Computed values

Within r2SCAN+rVV10, As2 P1 Sb1 (R3m) is found to have an average volume of antimony atoms by Bader partitioning of 24.4 Å3, an average volume of arsenic atoms by Bader partitioning of 21.9 Å3 and an average volume of phosphorus atoms by Bader partitioning of 21.9 Å3.
O6 Pt3 Y1 (Cmmm) was studied in r2SCAN meta-GGA, where its calculated energy band gap equals 0.0 eV.
Within r2SCAN meta-GGA, As1 Ni1 P1 (P213) is found to have an interband part of Im ε(ω) at a photon energy of 0.5 eV of 7.2, an interband part of Im ε(ω) at a photon energy of 0.75 eV of 12, an interband part of Im ε(ω) at a photon energy of 1 eV of 20, an interband part of Im ε(ω) at a photon energy of 1.25 eV of 22, an interband part of Im ε(ω) at a photon energy of 1.5 eV of 32 and an interband part of Im ε(ω) at a photon energy of 2 eV of 34.
O7 P2 Sn1 Zn1 (P-1) was studied in r2SCAN meta-GGA, where its electron effective mass equals 0.92 m0.
C12H14Cl2N4Pd2 (P21/c) was studied in r2SCAN meta-GGA, where its E_g (r2SCAN, no SOC) equals 1.40 eV.
Al2 Ba3 Mg7 (R-3m) was studied in r2SCAN meta-GGA, where its ω_p equals 2.86 eV, its root-mean-square Fermi velocity equals 3.91 ×10⁵ m/s, its ρ_0λ product equals 25.8 ×10⁻¹⁶ Ω m², its lowest plasma frequency ω_p equals 2.79 eV, its highest plasma frequency ω_p in any direction equals 2.89 eV and its ρ × λ (best axis) equals 25.3 ×10⁻¹⁶ Ω m².
Ag2 As1 Bi1 S4 (Imma) was studied in r2SCAN meta-GGA, where its splitting of the top two valence bands equals 0.27 eV.
Within r2SCAN meta-GGA, tuite (Ca3(PO4)2) is found to have an elastic shear modulus of 49.3 GPa, an E-modulus of 129 GPa, a Poisson's ratio (μ) of 0.31, a calculated density of 3.48 g/cm3, a K of 112 GPa and a universal elastic anisotropy index of 0.58. Experiment gives Ca3(PO4)2 (R-3m) a density of 3.452 g/cm³ (γ (tuite structure), synthetic, X-ray density, powder X-ray diffraction) and a bulk modulus of 100.2 GPa (powder, 300 K, synchrotron XRD in diamond-anvil cell to 40 GPa). Experiment gives Ca3(PO4)2 (hexagonal, R3c) a Young's modulus of 100 GPa (ceramic).
Within HSE06 hybrid DFT, Cl6 Cu1 K1 Sb1 (P1) is found to have a calculated energy band gap of 2.4 eV.
Within r2SCAN meta-GGA, Al1 Ba1 Ge1 H1 (P3m1) is found to have an EFG V_zz (H) of 0.51 ×10²¹ V/m², an EFG asymmetry parameter η at the H site of 0.00, an absolute value of the nuclear quadrupole coupling constant of hydrogen of 0.035 MHz and a highest-frequency H NQR line of 0.026 MHz.
SrAg2SnSe4 (I222) was studied in r2SCAN+rVV10, where its electron effective mass along a equals 0.18 m0, its electron m* (∥ b) equals 0.30 m0 and its electron mass parallel to the c-axis equals 0.44 m0.
Within r2SCAN meta-GGA, Ag1 Pd1 Sc4 Zn2 (R-3m) is found to have a Sc 3d PDOS at E_F (states/eV/Sc atom) of 0.82, a Pd 4d PDOS at E_F (states/eV/Pd atom) of 0.19, an Ag 4d PDOS at E_F (states/eV/Ag atom) of 0.080 and a Zn 3d PDOS at E_F (states/eV/Zn atom) of 0.011.